Computed values

CsK2Cr3Te6 [C2/m], spins ferromagnetic / PBEsol / mean atomic volume: 29 Å3/atom
cubic ZrB12 [#225], ε_biax = -1.2% in the (111) plane / CHGNet 0.3.0 (machine-learned potential) / mean atomic volume: 8 Å3/atom; vs measured: unstrained ZrB12 (Fm-3m): volume 7.81 Å³/atom (140 K, diffraction)
tetragonal Rb2NiF5 [#123], collinear AFM, moments changing sign from one (100) plane to the next / PBEsol / mean atomic volume: 18 Å3/atom
trigonal TiMoSi2C4 [#156] / PET-OMat-S (machine-learned potential) / mean atomic volume: 12 Å3/atom